DFT results

Task: estimate the r²SCAN result for La2RhSiP (P4/nmm).
Answer: ΔHf -1.34 eV atom⁻¹

Q: What does r²SCAN give for Fe3Ni3H2 (Cmmm)?
A: The max. atomic moment is 3.10 μ_B, the saturation magnetic polarisation Js is 1.67 T, the unsigned degree of spin polarisation at EF is 46 % and the energy gain of the FM state over the most stable alternative spin configuration is 82 meV per magnetic atom.

Task: estimate the r2SCAN+U result for KMnF3 (potassium manganese fluoride) (Cmcm).
Answer: calculated density 3.47 g cm⁻³ and energy above the convex hull of competing phases 43 meV per atom
Experiment gives KMnF3 (perovskite, Pm-3m) a density of 3.409 g/cm³ (single crystal, 298 K, X-ray density).

Task: estimate the PBE result for CrReO4 (C2/m).
Answer: mean atomic volume 10.4 Å3/atom
Experiment gives it a volume of 10.23 Å³/atom (diffraction).

Q: What does PBE give for AcPo (Pm-3m)?
A: The ΔHf is -1.13 eV atom⁻¹.

Q: What does r²SCAN give for Ca2AgGa (Fm-3m)?
A: The calculated density is 4.34 g cm⁻³, the energy above the convex hull of competing phases is 45 meV per atom, the cohesive energy per atom is 2.84 eV atom⁻¹ and the total DOS at the Fermi energy is 0.60 per eV per atom.

Task: estimate the r²SCAN result for Np2Ti (P6/mmm).
Answer: shear modulus of elasticity 37.7 GPa and tensile modulus 94 GPa

Q: What does r²SCAN give for BaSrZr2O3N2 (P4/nmm)?
A: The mean atomic volume is 15.9 Å3/atom.

Q: What does the RPA on formation and cohesion (on PBEsol's orbitals) give for Pd2CuSn (P4/mmm) (remark: from white Sn)?
A: The compound formation energy from RPA total energies is -0.45 eV atom⁻¹.

Task: estimate the PBE result for CeNi2Al5 (Immm).
Answer: compression modulus 97 GPa

Q: What does r²SCAN give for Lu2Mn2Si2C (C2/m)?
A: The net magnetization is 0.00 μB/atom.

Task: estimate the r²SCAN result for Sr4CuFe3O12 (Im-3m).
Answer: ΔHf -2.12 eV atom⁻¹

Q: What does HSE06 give for rutile-type BeF2 (P42/mnm)?
A: The net magnetization is 0.00 μB/atom.

Task: estimate the r2SCAN+U result for Li3Ni4O8 (R-3).
Answer: mean atomic volume 8.9 Å3/atom

Q: What does r²SCAN give for LaZnPb (P6_3/mmc)?
A: The ΔHf is -0.66 eV atom⁻¹.

Q: What does r2SCAN+U+rVV10 give for V2Br5Cl (Fdd2)?
A: The calculated density is 4.14 g cm⁻³ and the energy above the convex hull of competing phases is 4 meV per atom.